Calculations on trigonal ScAlN₂ (#164) (shear strain of +1.8% between the [11̄00] and [0001] directions) with DFT (PBEsol) yield an E(ε) − E(0) of 1.617 meV/atom and a σ_shear of 2.950 GPa.
Calculations on trigonal CdSn₂SSe₂ (#156) with r²SCAN+rVV10 yield a volume per atom of 25 Å³ per atom.
With DFT (PBEsol), we obtain for hexagonal MgBi (#187) ((0001) in-plane biaxial strain of +2%) a minimum optical phonon frequency ω_min at the Γ point (imaginary modes negative) of 121.7 cm-1.
With PET-OMat-S (machine-learned potential), we obtain for monoclinic Pt₃PdGeSi₃ (#6) ((100) in-plane biaxial strain of +3%) an E(ε) − E(0) of 13.35 meV/atom and a mean in-plane stress σ∥ (positive = tensile) of 4.292 GPa.
Calculations on monoclinic Na₃Cu₅O₄ (#8) ((001) in-plane biaxial strain of -0.8%) with DFT (PBE) yield a calculated Eg (direct) of 0.765 eV.
Calculations on orthorhombic Ru₂PS (#25) with DFT (PBEsol) yield an electronic DOS in a window of about ±0.2 eV centered on the Fermi energy of 0.575 states/eV per atom and an average band velocity magnitude at EF of 3.310 10⁵ m/s.
With DFT (PBEsol), we obtain for rhombohedral LiInCl₄ (#166) (pressure: 2 GPa) a lattice parameter a of 4.852 Å, a unit-cell edge length c of 18.58 Å, a theoretical density of 3.465 g/cm³, a mean NN distance of 2.437 Å, a minimum first-shell distance around Cl of 2.362 Å and a maximum distance from Cl to its first-shell neighbors of 2.512 Å.
With DFT (PBE), we obtain for Ni2In-type Mn₂Sn (uniaxial ε_[11̄00] = +1%, ε⊥ = 0) a mean NN distance of 2.650 Å, a minimum first-shell distance around Mn of 2.607 Å and a maximum distance from Mn to its first-shell neighbors of 2.967 Å.
With PET-MAD-S 1.6 (machine-learned potential), we obtain for orthorhombic Cs₂AgTaS₄ (#70) a volume per atom of 33 Å³ per atom. Experimentally, it has a volume of 32.40 Å³/atom (diffraction).
Calculations on CuGaW2O8 (C2/c) (-1% biaxial strain in the (100) plane) with WC yield a calculated Eg (direct) of 0.915 eV.
Calculations on BaPbTi2O6 (P4/mmm) with LDA+U yield a calculated energy gap of 2.3 eV.
With DFT (PBEsol), we obtain for tetragonal RbCaInP₂ (#115) (remark: without LO-TO splitting) a highest phonon wavenumber at q = 0 (without LO–TO splitting) of 319 cm-1.
Calculations on trigonal rhodium ditelluride (RhTe₂) (#164) (keeping the NiTe₂ lattice) with DFT-LDA yield an electronic DOS in a window of about ±0.2 eV centered on the Fermi energy of 0.502 states/eV per atom and an average band velocity magnitude at EF of 7.256 10⁵ m/s.
With PW91, we obtain for orthorhombic Ag₅CuSn₂ (#25) (under uniaxial strain of -0.5% in the [010] direction) an electronic DOS in a window of about ±0.2 eV centered on the Fermi energy of 0.286 states/eV per atom.
With HSEsol, we obtain for MgSiN2 (P3m1) a calculated energy gap of 2.7 eV. Experimentally, MgSiN2 (Pna21) has a band gap of 5.6 eV (X-ray emission and absorption).
Calculations on monoclinic InGa₅P₆ (#8) ((001) in-plane biaxial strain of +1.5%) with GFN1-xTB (tight binding) yield an E(ε) − E(0) of 3.445 meV/atom and a mean in-plane stress σ∥ (positive = tensile) of 1.591 GPa.